| Formula | Symmetry | Case | Method | Result | lab value |
|---|---|---|---|---|---|
| O3SrTi | R3m, #160 | at the lattice parameters of BaTiO3 | PBEsol | computed band gap 2.32 eV | unstrained O3SrTi (Pm-3m): band gap 3.2 eV (298 K) |
| Ga5P2As3 | Imm2 | +2% uniaxial strain along [010] | HSE06@PBE | computed band gap 1.65 eV | unstrained GaAs0.6P0.4 (alloy, F-43m): band gap 1.91 eV (300 K) |
| MgS6Zn5 | Cm, #8 | external pressure of 4 GPa | PBE | electron effective mass m* 0.20 m_e | - |
| berndtite (S2Sn) | P-3m1, #164 | -3% [11-20] uniaxial strain, lateral dimensions fixed | GLLB-SC | computed band gap 2.25 eV | unstrained S2Sn (P-3m1): band gap 2.2 eV (298 K, direct) |